Simulation summary

1. MgCuZn (Imma): HSE average volume per atom 15.5 A^3/atom
2. HgBe3S2Se2 (Pmm2): r²SCAN average volume per atom 18.3 A^3/atom
3. MgYPdAu (F-43m): PET-OMAD-S (machine-learned potential) average volume per atom 19.2 A^3/atom
4. CdPt2Si2 (C2/m): HSE average volume per atom 16.8 A^3/atom
5. Mg4SSe2Te (C2/m): PET-OMAD-S (machine-learned potential) average volume per atom 20.9 A^3/atom
6. ZrNi2P2 (P-3m1): r²SCAN average volume per atom 14.3 A^3/atom
7. ordered Ge0.125Si0.875 (P-4m2), -4.5% [001] uniaxial strain: GFN1-xTB (tight binding) average volume per atom 21.9 A^3/atom
8. Mo4ZnAlC2 (P-6m2): r²SCAN average volume per atom 13.2 A^3/atom
9. Sc3HgGa2 (P4/mmm): GAM average volume per atom 20.2 A^3/atom
10. Nb4B2SnTe (P-6m2): SOGGA average volume per atom 16.0 A^3/atom
11. KNCO (R3m): vdW-DF2 average volume per atom 20.0 A^3/atom
12. L12 VPd3, +2.4% isotropic strain within the (111) plane: optB88-vdW (remark: not the ground state) average volume per atom 15.2 A^3/atom; vs observed: unstrained VPd3 (I4/mmm): volume 14.34 Å³/atom (diffraction)
13. gallium vanadate (GaVO4) (F-43m): HSE average volume per atom 22.0 A^3/atom
14. L10 TaIr, +1% [100] uniaxial strain: LAK average volume per atom 16.4 A^3/atom; vs observed: unstrained TaIr (Pmma): volume 15.47 Å³/atom (diffraction)
15. CsAlTe2 (C2/c): r2SCAN+D3(BJ) average volume per atom 40.4 A^3/atom
16. NbTi2Mo5 (I4/mmm): GGA-PBEsol average volume per atom 15.5 A^3/atom